## molybdenum phosphide (P-6m2, no. 187), under an applied pressure of 4 GPa
GGA-PBEsol results
lattice parameter a: 3.186 Å
lattice parameter c: 3.161 Å
density ρ: 7.583 g cm⁻³
mean NN distance: 2.425 Å
min. Mo–1NN distance: 2.425 Å
maximum first-shell bond length around molybdenum: 2.425 Å
experiment: MoP (P-6m2) at ambient pressure: density 7.34 g/cm³; MoP (hP2, P-6m2) at ambient pressure: a = 3.23 Å

## indium nitride, uniaxial strain ∥ [0001]: -0.5%
PBEsol on HSE06 bands + SOC results
one-third of the trace of the hole mobility tensor at 300 K: 50.06 cm2/V·s
longitudinal hole mobility μh (along the stress, T = 300 K): 44.87 cm2/V·s
average hole mobility perpendicular to the stress at 300 K: 52.65 cm2/V·s
experiment: unstrained InN (wurtzite, P63mc): hole mobility 30 cm²/(V s) (300 K)

## HfMoCP (P3m1, no. 156)
WC results
near-Fermi-level density of states (DOS, window half-width ≈ 0.2 eV): 0.445 states/eV per atom
average band velocity magnitude at EF: 3.209 10⁵ m/s

## AlSb (F-43m)
GGA-PBE results
calculated E_gap: 1.2 eV
experiment: band gap 1.6 eV